Computed values

compound	symmetry	case	theory	remark	result	lab value
ScGaAlInO₆	R3	Zn substitutional on Al, 1 in 4	r²SCAN+rVV10	-	net μ_spin per cell 1 Bohr magnetons; largest local magnetic moment (spin contribution) 0.130 Bohr magnetons	-
aluminum telluride (Al₇Te₁₀)	R32	neutral vacant Te site (site 1 of 5), 34-atom cell, Te-rich	PET-MAD-S 1.6 (machine-learned potential)	-	defect formation energy 2.89 eV	-
CaCdBi4O12	Pm	neutral O vacancy (site 6 of 8), 36-atom cell	HSEsol	-	calculated widest gap in the density of states around EF 1.067 eV; calculated HOMO-LUMO gap 1.067 eV	-
KCaCO3F	P-6m2	(11-20) surface, 7.7 Å film	vdW-DF2	-	calculated Eg^dir 3.762 eV	-
platinum dibismuthide(100) slab	I4/mmm	5.1 Å film	PBEsol	-	DOS within ~0.2 eV of EF 0.524 states/eV per atom	-
Nb₂AsP(010) slab	Imm2	6.8 Å film	WC	-	E_vac − EF 4.74 eV	-
Ge₇Si₅	P1	neutral vacant Ge site (site 7 of 7), 24-atom cell, Si-rich	vdW-DF	doubtful: it includes the strain energy of another functional's geometry	defect formation energy 1.84 eV	-
rock-salt HfC	Fm-3m	(110) surface, 4.9 Å film	PBE	-	E_vac − EF 3.66 eV	HfC (Fm-3m): work function = 3.4 eV
ZnGeN2	R3m	(11-20) surface, 4.8 Å film	LDA+U	-	calculated Eg^dir 0.717 eV	bulk ZnGeN2 (Pna21): band gap = 3.2 eV (powder, diffuse reflectance at room temperature)
B2 FeRh	Pm-3m	(110) surface, 12.6 Å film	PBEsol	-	specific surface energy 2.27 J m-2	-
calcium aluminum silicide (CaAl₂Si₂)	P3̄m1	(112̄0) surface, 4.2 Å film	RPBE	-	CBM depth below vacuum 3.56 eV	-
magnesium zinc selenide (MgZnSe₂)	P3m1	(112̄0) surface, 6.2 Å film	PBE0@PBE	-	CBM depth below vacuum 2.83 eV	-